Crystal & Symmetry & Case & expt. & Theory & Remark & Result \\
\hline
tetragonal Cs1 Ga1 O6 Re2 & P4/mmm & - & - & PBEsol & - & formation energy -1.4 eV/atom \\
Nb1 S4 Ti1 & - & 2D form & - & RPBE & - & magnetic moment 0.2 μB/atom \\
8H-zinc sulphide & - & - & volume = 19.71 Å³/atom (8-layer polytype, diffraction) & PBEsol & - & volume 19 Å³/atom \\
tetragonal Ca3 H2 I4 & I4/mmm & P = 3 GPa & - & rVV10 & - & computed band gap 1.7 eV \\
orthorhombic Co1 Fe2 Ni4 Pt1 & Pmmm & - & - & EAM (force field) & - & lowest optical phonon at the zone centre (negative if imaginary) 109.5 cm⁻¹ \\
Hg2SeTe & P-4m2 & on the lattice of Cd2SeTe & - & Stillinger-Weber (force field) & without LO-TO splitting & highest zone-center phonon 206 cm-1 \\
monoclinic Ge2 O8 Pb1 Si1 & P2 & - & - & PBE & - & lowest optical phonon at the zone centre (negative if imaginary) 118.2 cm⁻¹ \\
trigonal Cr1 N4 Nb1 W2 & P3m1 & ε$_{biax}$ = +2% in the (0001) plane & - & r2SCAN & - & density of states within about 0.4 eV of the Fermi level 0.501 states/eV per atom; energy relative to the unstrained cell 17.48 meV/atom; mean in-plane stress, positive in tension 13.57 GPa \\
B1 scandium nitride & - & ε$_{biax}$ = +3% in the (001) plane & - & PBE & - & density of states within about 0.2 eV of the Fermi level 0.018 states/eV per atom; energy relative to the unstrained cell 23.93 meV/atom; mean in-plane stress, positive in tension 10.38 GPa \\
orthorhombic tungsten monoboride & - & - & - & PBE & - & density of states within about 0.2 eV of the Fermi level 0.399 states/eV per atom; mean Fermi velocity 6.666 10⁵ m/s \\
tetragonal Ca2 In1 O6 Ta1 & I4/m & lattice fixed to that of Sr$_2$InTaO$_6$ & - & PBEsol & - & computed smallest direct gap 3.652 eV \\
hcp copper & - & - & - & LDA & - & lowest optical phonon at the zone centre (negative if imaginary) 113.5 cm⁻¹ \\
InGa2N3 & P3m1 & +6.75% shear strain between [11-20] and [0001] & - & GFN1-xTB (tight binding) & - & energy relative to the unstrained cell 6.662 meV/atom; shear stress 2.214 GPa \\
spinel magnesium scandium sulfide & - & - & volume = 21.43 Å³/atom (diffraction) & PBEsol & - & volume 21 Å³/atom \\
orthorhombic Nb3 O8 Zr1 & C222 & - & - & PBEsol & - & density of states within about 0.4 eV of the Fermi level 0.385 states/eV per atom \\
orthorhombic CrSBr (chromium sulfide bromide) & Pmmn & spin polarization neglected & - & LDA (VWN) & doubtful: it includes the strain energy of another functional's geometry & energy relative to the ferromagnetic start 495.5 meV per Cr atom \\